DFT results

Q: What does PET-MAD-S 1.6 (machine-learned potential) give for zinc telluride (P63/mmc) (started as P63/mmc)?
A: The volume per atom is 29 Å³ per atom.
Measurements on ZnTe (F-43m) find a volume of 28.22 Å³/atom (diffraction).